{"compound": "SnAs3", "space_group": "Pmm2", "method": "DFT (LDA)", "atomic volume [Å3/atom]": 21.7}
{"compound": "Ag2CdGeSe2Te2", "space_group": "Fmm2", "method": "DFT-PBEsol", "atomic volume [Å3/atom]": 28.4}
{"compound": "La2PtAuZn4", "space_group": "Amm2", "method": "DFT-r2SCAN", "atomic volume [Å3/atom]": 20.2}
{"compound": "AlIn3PAsSb2", "space_group": "Cm", "method": "MACE-MPA-0 (machine-learned potential)", "atomic volume [Å3/atom]": 30.1}
{"compound": "HfZr2C3", "space_group": "P3m1", "method": "DFT-HSE06", "atomic volume [Å3/atom]": 16.2}
{"compound": "InAl4SbAs4", "space_group": "R3m", "system": "-0.5% biaxial strain in the (11-20) plane", "method": "DFT-HSE06", "atomic volume [Å3/atom]": 25.1}
{"compound": "TiV4W", "space_group": "F-43m", "system": "biaxially strained by +2% in the (001) plane", "method": "DFT-r2SCAN", "atomic volume [Å3/atom]": 14.5}
{"compound": "ordered InP0.2As0.6Sb0.2", "space_group": "Imm2", "method": "GFN1-xTB (tight binding)", "atomic volume [Å3/atom]": 29.0}
{"compound": "ZnCd4S2Se3", "space_group": "R3m", "system": "-1% biaxial strain in the (0001) plane", "method": "r²SCAN+rVV10", "atomic volume [Å3/atom]": 25.5}
{"compound": "ordered Sn0.125Si0.375Ge0.5", "space_group": "P3m1", "system": "external pressure of 1.5 GPa", "method": "CHGNet 0.3.0 (machine-learned potential)", "atomic volume [Å3/atom]": 23.2}
{"compound": "LiIrSe2", "space_group": "R-3m", "system": "biaxially strained by -1.5% in the (11-20) plane", "method": "DFT-PBEsol", "atomic volume [Å3/atom]": 17.8}
{"compound": "HfPt2Zn", "space_group": "P4/mmm", "method": "DFT-r2SCAN", "atomic volume [Å3/atom]": 16.1}
{"compound": "Nb3Ru2Cu", "space_group": "P4/mmm", "method": "DFT-PBEsol", "atomic volume [Å3/atom]": 15.2}
{"compound": "RbNaMgO2", "space_group": "C2/c", "system": "biaxially strained by +3% in the (001) plane", "method": "MACE-MPA-0 (machine-learned potential)", "atomic volume [Å3/atom]": 17.2}
{"compound": "Ti5Ga", "space_group": "Cmmm", "system": "ε_[001] = +3%, uniaxial", "method": "DFT-PBEsol", "atomic volume [Å3/atom]": 16.1}
{"compound": "SnSi2", "space_group": "I41/amd", "system": "biaxially strained by -2.25% in the (001) plane", "method": "DFT-PBEsol", "atomic volume [Å3/atom]": 23.8}
{"compound": "SrYCuSe3", "space_group": "Cmcm", "method": "DFT-HSE06", "atomic volume [Å3/atom]": 24.6}
{"compound": "YRhNi2", "space_group": "C2/m", "method": "GAM", "atomic volume [Å3/atom]": 15.7}
{"compound": "TiV2Sb", "space_group": "P42/mmc", "method": "DFT-r2SCAN", "atomic volume [Å3/atom]": 15.6}
{"compound": "ordered Hg0.25Cd0.75Te", "space_group": "Amm2", "method": "DFT-HSE06", "atomic volume [Å3/atom]": 35.3}
{"compound": "RbAuSeO2", "space_group": "C2/c", "method": "MACE-MPA-0 (machine-learned potential)", "remark": "doubtful: it relaxed to a cell whose proportions differ from the given one's by over 8%", "atomic volume [Å3/atom]": 26.3}
{"compound": "Sc2PbSnO6", "space_group": "R3", "method": "MACE-MPA-0 (machine-learned potential)", "atomic volume [Å3/atom]": 13.5}
{"compound": "rhombohedral Al4C3", "space_group": "R-3m", "system": "-0.5% uniaxial strain along [1-100]", "method": "PET-OMat-S (machine-learned potential)", "atomic volume [Å3/atom]": 11.6, "observed": "unstrained Al4C3 (R-3m): volume = 11.42 Å³/atom (diffraction)"}
{"compound": "Be2Hg2STe3", "space_group": "Pmm2", "method": "PET-MAD-S 1.6 (machine-learned potential)", "atomic volume [Å3/atom]": 26.3}
{"compound": "CuIn2Cl4", "space_group": "C2/m", "method": "rVV10", "atomic volume [Å3/atom]": 25.3}
{"compound": "Sc3As2Bi", "space_group": "P-3m1", "method": "DFT-HSE06", "atomic volume [Å3/atom]": 22.4}
{"compound": "Zr3Ti3Ge2Sb", "space_group": "P-62m", "method": "MACE-MPA-0 (machine-learned potential)", "atomic volume [Å3/atom]": 18.8}
{"compound": "Zr2TaSiC4", "space_group": "P3m1", "system": "-1.5% biaxial strain in the (11-20) plane", "method": "DFT-PBEsol", "atomic volume [Å3/atom]": 13.8}
{"compound": "HfNb2S6", "space_group": "P-31m", "method": "r²SCAN+D3(BJ)", "atomic volume [Å3/atom]": 20.1}
{"compound": "LuMg5Pd3Zn3", "space_group": "Imm2", "method": "DFT-PBEsol", "atomic volume [Å3/atom]": 16.9}
{"compound": "PdF3", "space_group": "R-3c", "method": "DFT-r2SCAN", "atomic volume [Å3/atom]": 13.2, "observed": "volume = 12.78 Å³/atom (diffraction)"}
{"compound": "Cd4ZnSeTe4", "space_group": "I-4m2", "method": "r²SCAN+rVV10+SOC", "atomic volume [Å3/atom]": 32.0}